With HSE06, we obtain for a neutral Ac vacancy in actinium scandium oxide AcScO3 in R-3c, no. 167 (40-atom cell) a calculated widest gap near the Fermi level of 5.126 eV, a calculated gap between filled and empty levels of 0.043 eV, a net spin moment of the cell of 3 μB and a largest spin moment on one atom of 0.536 μB.

Calculations on a neutral Sc-on-Al antisite defect in scandium gallium aluminum nitride Sc2GaAl2N5 in R-3m, no. 166 (40-atom cell) with r2SCAN yield a calculated widest gap near the Fermi level of 1.524 eV and a calculated gap between filled and empty levels of 1.524 eV.

Measurements on undoped SrTiO3 (perovskite, I4/mcm) find a band gap of 3.26 eV (single crystal, 3 K, optical absorption). With HSE06, we obtain for Ag substituting for Ti in tetragonal SrTiO3 in I4/mcm (1 in 8) a calculated widest gap near the Fermi level of 0.990 eV and a calculated gap between filled and empty levels of 0.000 eV.

Calculations on a substitutional Se impurity at the O site in delafossite LaCuO2 in R-3m, no. 166 (1 in 16) with MN12-SX yield a calculated widest gap near the Fermi level of 3.375 eV and a calculated gap between filled and empty levels of 3.375 eV.

Calculations on a substitutional Ag impurity at the Ge site in orthorhombic perovskite ZnGeO3 (1 in 8) with HSE06 yield a calculated widest gap near the Fermi level of 1.574 eV, a calculated gap between filled and empty levels of 1.569 eV, a net spin moment of the cell of 1 μB and a largest spin moment on one atom of 0.328 μB.

With GLLB-SC, we obtain for a neutral P-on-As antisite defect (site 2 of 3) in ordered GaP0.375As0.625 in P2, no. 3 (32-atom cell) a calculated widest gap near the Fermi level of 1.717 eV and a calculated gap between filled and empty levels of 1.717 eV.

Calculations on the magnesium aluminum cadmium telluride Mg3Al2Cd16Te21 in Cm, no. 8 (far pair) with r2SCAN yield a calculated widest gap near the Fermi level of 0.959 eV and a calculated gap between filled and empty levels of 0.000 eV.

Calculations on neutral interstitial Ge in PbGe2Br6 in R-3m, no. 166 (36-atom cell) with HSE06 yield a calculated widest gap near the Fermi level of 1.289 eV and a calculated gap between filled and empty levels of 1.145 eV.

With LDA, we obtain for Zn3AsBr2I in Pm a calculated widest gap near the Fermi level of 1.445 eV and a calculated gap between filled and empty levels of 1.445 eV.

Calculations on a neutral Ga vacancy (site 2 of 4) in Ga4Al2AsSb5 in P1, no. 1 (36-atom cell) with HSE06 yield a calculated widest gap near the Fermi level of 0.836 eV and a calculated gap between filled and empty levels of 0.000 eV.

With r²SCANh, we obtain for a neutral Te-on-Se antisite defect in MgZn3SeTe3 in Cm, no. 8 (32-atom cell) a calculated widest gap near the Fermi level of 2.222 eV and a calculated gap between filled and empty levels of 2.222 eV.

With HSE06, we obtain for a substitutional Se impurity at the Te site (3-fold site) in KHTe in P1, no. 1 (25% Se) a calculated widest gap near the Fermi level of 1.137 eV and a calculated gap between filled and empty levels of 1.137 eV.

With revPBE0, we obtain for a neutral O vacancy (site 2 of 2) in lanthanum yttrium oxide LaY3O6 in R3, no. 146 (30-atom cell) a calculated widest gap near the Fermi level of 3.342 eV and a calculated gap between filled and empty levels of 2.633 eV.

Calculations on a substitutional H impurity at the O site (site 2 of 3) in beta-K2SO4-type Ba2SiO4 (1 in 16) with HSE06 (remark: doubtful: the moment doesn't fit the electron count, so bands are partly filled on this k-mesh) yield a calculated widest gap near the Fermi level of 4.839 eV, a calculated gap between filled and empty levels of 0.000 eV, a net spin moment of the cell of 0.502 μB and a largest spin moment on one atom of 0.033 μB.

Calculations on a substitutional Zn impurity at the Hg site in cadmium mercury sulfide CdHg2S3 in C2, no. 5 (1 in 8) with BEEF-vdW yield a calculated widest gap near the Fermi level of 1.320 eV and a calculated gap between filled and empty levels of 1.320 eV.

With rev-vdW-DF2, we obtain for W2Mo2Se3Te5 in P3m1, no. 156 a calculated widest gap near the Fermi level of 0.570 eV and a calculated gap between filled and empty levels of 0.570 eV.